ordered Zr<sub>0.25</sub>Ti<sub>0.75</sub>Fe (#123), neutral zirconium-on-iron antisite defect, calculated in a cell of 32 atoms
functional: DFT-r2SCAN
remark: doubtful
density of states within about 0.4 eV of the Fermi level: 0.492 states/eV per atom

Ti<sub>5</sub>Ru<sub>6</sub>Zn (#71), neutral zinc-on-ruthenium antisite defect (next to 6 Ru, 6 Ti and 2 Zn), calculated in a cell of 24 atoms
functional: DFT-r2SCAN
density of states within about 0.4 eV of the Fermi level: 0.385 states/eV per atom

Sr<sub>4</sub>HgPb<sub>2</sub> (#166), gallium replacing lead, substitution level 1/8
functional: DFT-r2SCAN
largest spin moment on one atom: 0.310 μB

Mg<sub>2</sub>Zr<sub>2</sub>Zn (#139)
functional: DFT-PBEsol
elastic constant C33: 86.85 GPa
elastic constant C44: 60.17 GPa
Poisson's ratio (Hill average): 0.288
longitudinal speed of sound in a polycrystal: 4.889 km/s
transverse speed of sound in a polycrystal: 2.666 km/s
elastic Debye temperature: 325.8 K

Hf<sub>5</sub>TaRu<sub>6</sub> (#71), neutral ruthenium-on-hafnium antisite defect (site 2 of 3), 24-atom simulation cell, with respect to the elemental phases
functional: MACE-MPA-0 (machine-learned potential)
formation energy: 2.48 eV

Nb7Mo (I4/mmm), (100) surface, 11.5 Å film
functional: r2SCAN+D3(BJ)-ATM
work function: 4.58 eV

Zr2N2O (I4/mmm)
functional: DFT-HSE06
theoretical band gap: 2.70 eV

barium triselenide (#7), neutral selenium-site vacancy (site 1 of 3), calculated in a cell of 32 atoms
functional: DFT-r2SCAN
remark: doubtful: it relaxed to a cell whose proportions differ from the given one's by over 8%
theoretical widest gap near the Fermi level: 1.074 eV
theoretical gap between filled and empty levels: 1.074 eV
observed: undoped BaSe3 (P-421m): band gap = 1.6 eV (powder, optical absorption edge)

Pd2AsTe (P21/c), (010) surface, 12.9 Å film
functional: AM05
density of states within about 0.2 eV of the Fermi level: 0.505 states/eV per atom

ordered Ba<sub>2</sub>AsCl<sub>0.5</sub>I<sub>0.5</sub> (#10), neutral arsenic self-interstitial, 32-atom simulation cell, with respect to the elemental phases
functional: DFT-PBEsol
formation energy: 1.07 eV

ordered Hf<sub>0.2</sub>Zr<sub>0.8</sub>Co (#123), yttrium replacing zirconium (site 1 of 2), substitution level 1/16
functional: DFT-r2SCAN
remark: doubtful
substitution energy: 0.49 eV

NbAlCo<sub>2</sub> (#119)
functional: SG4
volume: 12.7 Å³/atom

CsCl-type ruthenium monosilicide, rhodium replacing silicon, substitution level 1/16
functional: DFT-r2SCAN
density of states within about 0.4 eV of the Fermi level: 0.226 states/eV per atom

MgAl<sub>2</sub>SnAs<sub>4</sub> (#121)
functional: mTASK
theoretical band gap: 2.12 eV

MnO2 (Pnnm), neutral O vacancy, 24-atom cell
functional: DFT-PBEsol
mean outward shift of the defect site's first shell of neighbours: 0.085 Å
largest shift of a host atom: 0.146 Å

Hf<sub>3</sub>TaS<sub>2</sub>Te<sub>3</sub>Se<sub>3</sub> (#6)
functional: HSE06+D3(BJ)
formation energy: -1.21 eV/atom